First-principles data

Ti2AlC MAX phase in P63/mmc, at 5 GPa by GGA-PBE → calculated energy band gap 0.0 eV [measured: Ti2AlC (MAX phase, P63/mmc) at ambient pressure: band gap 0 eV (a metal, no gap)]
half-Heusler ScNiSb in F-43m, (111) biaxial strain, ε = +0.5% by GGA-PBEsol → calculated energy band gap 0.2 eV [measured: unstrained ScNiSb (F-43m): band gap 0.38 eV (Arrhenius fit of resistivity)]